Within DFT (PBEsol), the TiPtAuCu(100) surface (space group I-4m2, #119) (slab thickness = 5.8 Å) is found to have a mean density of states in a window of roughly ±0.2 eV centred on E_F of 1.026 states/eV per atom.

Within DFT (PBEsol), a neutral vanadium monovacancy (6-fold site) in V11W2 (space group R-3m, #166) (52-atom supercell) is found to have a mean density of states in a window of roughly ±0.4 eV centred on E_F of 1.058 states/eV per atom.

Sn3Ge4Si5 (space group Cm, #8) was studied in DFT (r2SCAN), where its mean density of states in a window of roughly ±0.4 eV centred on E_F equals 0.081 states/eV per atom.

Hg2Zn3S4Se (space group Cm, #8) was studied in PET-MAD-S 1.6+D3(BJ) (machine-learned potential), where its B_0 equals 66 GPa.

Within r2SCAN+D3(BJ), the LaIrAl3(100) surface (space group I4mm, #107) (slab thickness = 8.6 Å) (remark: doubtful) is found to have a mean density of states in a window of roughly ±0.2 eV centred on E_F of 0.590 states/eV per atom.

A neutral Cu monovacancy in Ca4CuGa (space group I422, #97) (24-atom supercell) was studied in DFT (PBEsol), where its mean density of states in a window of roughly ±0.4 eV centred on E_F equals 0.916 states/eV per atom.

A film with its surfaces parallel to the (110) planes of VRu (~8 Å thick) was studied in hybrid DFT (HSE06), where its mean density of states in a window of roughly ±0.2 eV centred on E_F equals 0.654 states/eV per atom.

An As-on-Bi substitution in NaMnBi (space group P4/nmm, #129) (site fraction 1/8) was studied in MS-B86bl, where its calculated widest band gap in the vicinity of the Fermi level equals 0.499 eV and its calculated electronic gap between occupied and empty levels equals 0.499 eV.

Within DFT (r2SCAN), the (11-20) facet of CdSnO3 (cadmium metastannate) (space group R3c, #161) (slab thickness = 8.3 Å) is found to have a surface formation energy of 1.34 J/m^2.

Within DFT (r2SCAN), RuCoNi2Si8 (space group Fmmm, #69) is found to have a mean density of states in a window of roughly ±0.4 eV centred on E_F of 0.273 states/eV per atom.

The (10-10) surface of Ba2MgF6 (space group P-3m1) (14.9 Å film) was studied in hybrid DFT (HSE06), where its calculated smallest direct gap equals 6.790 eV.

Within vdW-DF, a neutral S monovacancy in HfS2 (hafnium disulfide) (space group Fd-3m, #227) (24-atom supercell) is found to have a calculated widest band gap in the vicinity of the Fermi level of 1.074 eV and a calculated electronic gap between occupied and empty levels of 0.000 eV. Experimentally, undoped HfS2 (1T layered, P-3m1) has a band gap of 2.0 eV.

Within DFT (PBEsol), the (110) surface of CaLa4Au5 (space group P4/mmm) (10.4 Å film) is found to have a work function φ of 2.85 eV.

Within DFT (r2SCAN), Ba2Ag (space group P-3m1, #164) is found to have a mean density of states in a window of roughly ±0.4 eV centred on E_F of 1.014 states/eV per atom.

Within optPBE-vdW, the (101) facet of HfSb2 (hafnium diantimonide) (space group I4/mcm, #140) (slab thickness = 11.3 Å) (remark: doubtful: it includes the strain energy of another functional's geometry) is found to have a surface formation energy of 1.07 J/m^2.

Within DFT (PBEsol), a Ga-on-Zn substitution in La2ZnCrO6 (space group R-3, #148) (site fraction 1/4) is found to have a calculated widest band gap in the vicinity of the Fermi level of 1.223 eV and a calculated electronic gap between occupied and empty levels of 0.000 eV.

Within MACE-MPA-0 (machine-learned potential), CrCo5 (space group C2/m, #12) is found to have a lowest optical phonon frequency at Γ (imaginary shown as negative) of 161.6 cm-1.

Within DFT (PBEsol), the Ti5Ru(10-10) surface (space group P63/mmc, #194) (slab thickness = 4.7 Å) is found to have a mean density of states in a window of roughly ±0.2 eV centred on E_F of 1.583 states/eV per atom.

the V3W3N4(110) surface (space group P4mm, #99) (slab thickness = 8.2 Å) was studied in DFT (r2SCAN), where its calculated electronic band gap equals 0.00 eV.

An Ir-on-Ti substitution (12-fold site) in Ti5Se4 (space group I4/m, #87) (site fraction 1/15) was studied in MACE-MPA-0 (machine-learned potential), where its ΔE_sub equals 0.62 eV.

Within r2SCAN+SOC, the LaRuGe(100) surface (space group P4/nmm, #129) (slab thickness = 8.6 Å) is found to have a mean density of states in a window of roughly ±0.2 eV centred on E_F of 0.560 states/eV per atom.

Within DFT-LDA, the ScNi2Cu4(101) surface (space group I4/mmm, #139) (slab thickness = 7.4 Å) is found to have a calculated electronic band gap of 0.00 eV.

FePd3Pt (space group Cm, #8) was studied in DFT (r2SCAN), where its mean density of states in a window of roughly ±0.4 eV centred on E_F equals 0.883 states/eV per atom, its spin polarization near the Fermi level equals -43.73 %, its G_VRH equals 60.85 GPa, its VRH Young's modulus equals 165.6 GPa, its maximum site-projected spin moment equals 3.552 Bohr magnetons and its mixing enthalpy with respect to I4/m FePt4 and I4/m FePd4 equals -12.00 meV atom⁻¹.

Within DFT (r2SCAN), the W2MoVO8(010) surface (space group Cmm2, #35) (slab thickness = 10.2 Å) is found to have an average distance from each atom to its closest neighbor of 1.916 angstrom, a geometric slab thickness excluding atomic radii of 10.05 angstrom and a shortest interatomic distance of 1.800 angstrom.